How well do first-principles methods describe CeCo2As2 (I4/mmm)?

### Net moment
| source | value | notes |
|---|---|---|
| DFT-r2SCAN | 0.292 μB/atom | calculated |
| experiment | 0.2 μB | saturation moment per atom, single crystal, 2 K, magnetization against field |